Calculated properties

TaNO2F6 (C2/m), under 1 GPa pressure by r²SCAN+D3(BJ) -> theoretical bandgap 4.3 eV
Ta3ZrW2C3 (P3m1) by HSE06 -> theoretical bandgap 0.0 eV
Ni3Ga (I4/mmm), +1.5% uniaxial strain along [110] by r²SCAN+rVV10+SOC -> theoretical bandgap 0.0 eV; vs observed: unstrained Ni3Ga (Cu3Au type, Pm-3m): band gap 0 eV (a metal, no gap)
RuIr7 (Fm-3m) by HSE06 -> theoretical bandgap 0.0 eV
InAl2NAs2 (P3m1), constrained to the InGa2NAs2 lattice by HSE06 -> theoretical bandgap 0.0 eV
CaBSbO5 (P3121) by r²SCAN0 -> theoretical bandgap 4.3 eV
Pt5Li (P4/mmm) by PBEsol -> theoretical bandgap 0.0 eV
WMo2Se4Te2 (P3m1), ε = +3.6% along [11-20], all other strain components zero by HSE06+D3 -> theoretical bandgap 0.7 eV
SrNi2Ga2 (Fddd) by HSE06 -> theoretical bandgap 0.0 eV
NaLiRaSnS4 (I-4), on the lattice of NaLiRaSnSe4 by M06-2X -> theoretical bandgap 5.4 eV
MoSn3Se8 (P-3m1) by rev-vdW-DF2 -> theoretical bandgap 0.0 eV
Ca2Ag2Bi2Se3S3 (Pm) by HSE06 -> theoretical bandgap 1.9 eV
Sc9Al3SO2 (P-3m1), constrained to the Y9Al3SO2 lattice by HSE06 -> theoretical bandgap 0.0 eV
Mn4Fe3Al (Immm) by PBEsol (remark: doubtful) -> theoretical bandgap 0.0 eV
W4Se5Te3 (P3m1), ε_biax = +2% in the (0001) plane, all other strains zero by rev-vdW-DF2 -> theoretical bandgap 0.0 eV
Hf6GeAs2 (P-62m), P-62m-type order, 42% pairs of dissimilar atoms by HSE06 -> theoretical bandgap 0.0 eV
Mg2ZnO3 (P21/m) by HSE06 -> theoretical bandgap 3.8 eV
Co2BiSbO6 (R-3) by PBEsol -> theoretical bandgap 0.0 eV
Fe2Pt (P-3m1) by HSE06 -> theoretical bandgap 0.0 eV
La2TaNbO8 (C2), -1.6% (100) biaxial strain by GW (G₀W₀@HSE06) -> theoretical bandgap 5.9 eV
Ga4AlAsN6 (R3) by HSE06 -> theoretical bandgap 1.6 eV
Zr3AlN (Cmcm), -0.8% biaxial strain in the (010) plane by HSEsol -> theoretical bandgap 0.0 eV
Y4BiS3 (I4/mmm) by HSEsol -> theoretical bandgap 0.0 eV
gallium tantalate (Pnc2) by PBEsol -> theoretical bandgap 3.4 eV; vs observed: GaTaO4 (P2/c): band gap 4.61 eV (powder, diffuse reflectance)